[HISS] chalcopyrite AlCuS2 (I-42d, tetragonal) (remark: without LO-TO splitting): highest optical phonon frequency at Γ = 455 cm-1; vs experiment: highest zone-centre phonon = 446 cm⁻¹ (single crystal, 300 K, Raman scattering)
[DFT (PBEsol)] LaCu2Zn2 (I4/mmm) (remark: without LO-TO splitting): highest optical phonon frequency at Γ = 203 cm-1
[DFT (r2SCAN)] trigonal Cl6KMgP (P312, trigonal), ε_biax = +1.2% in the (10-10) plane (remark: without LO-TO splitting): highest optical phonon frequency at Γ = 366 cm-1
[DFT (PBEsol)] monoclinic O7Sc2SnTi (Cm, monoclinic) (remark: without LO-TO splitting): highest optical phonon frequency at Γ = 925 cm-1
[DFT (LDA)] CuAu-ordered CuInS2, ε_biax = -1.5% in the (110) plane (remark: without LO-TO splitting): highest optical phonon frequency at Γ = 321 cm-1; vs experiment: unstrained CuInS2 (I-42d): highest zone-centre phonon = 328 cm⁻¹ (infrared spectroscopy)
[DFT (r2SCAN)] rhombohedral FrNS3 (R3m, rhombohedral) (remark: without LO-TO splitting): highest optical phonon frequency at Γ = 811 cm-1
[rigid-ion Morse (force field)] tetragonal Ba2GeO4 (I4/mmm, tetragonal), +2% [001] uniaxial strain, lateral dimensions fixed (remark: without LO-TO splitting): highest optical phonon frequency at Γ = 667 cm-1
[DFT (r2SCAN)] tetragonal IrMo2Rh (P4/mmm, tetragonal), ε_biax = +0.8% in the (001) plane (remark: without LO-TO splitting): highest optical phonon frequency at Γ = 195 cm-1
[PET-OMat-S (machine-learned potential)] monoclinic CuNiO2 (C2/m, monoclinic), ε_biax = -0.5% in the (001) plane (remark: without LO-TO splitting): highest optical phonon frequency at Γ = 538 cm-1
[DFT (LDA)] Sn3Pb2Si3 (Amm2), at 3 GPa (remark: without LO-TO splitting): highest optical phonon frequency at Γ = 428 cm-1
[rigid-ion Morse (force field)] monoclinic ordered Mg0.6Zn0.4O (C2/m, monoclinic) (remark: without LO-TO splitting): highest optical phonon frequency at Γ = 665 cm-1
[DFT (PBEsol)] tetragonal AsBaBrMg (P4/nmm, tetragonal), ε_biax = +1% in the (110) plane (remark: without LO-TO splitting): highest optical phonon frequency at Γ = 265 cm-1
[rVV10] hexagonal STeV (P-6m2, hexagonal) (remark: without LO-TO splitting): highest optical phonon frequency at Γ = 352 cm-1
[hybrid DFT (HSE06)] monoclinic Au2InSb (Pm, monoclinic) (remark: doubtful: it relaxed to a cell whose proportions differ from the given one's by over 8%; without LO-TO splitting): highest optical phonon frequency at Γ = 140 cm-1
[PET-MAD-S 1.6 (machine-learned potential)] Zr2InAl (P4/mmm) (remark: without LO-TO splitting): highest optical phonon frequency at Γ = 308 cm-1
[PET-OMAD-S (machine-learned potential)] monoclinic ordered Sn0.25Si0.25Ge0.5 (Pm, monoclinic), under uniaxial strain of -1% in the [010] direction (remark: without LO-TO splitting): highest optical phonon frequency at Γ = 371 cm-1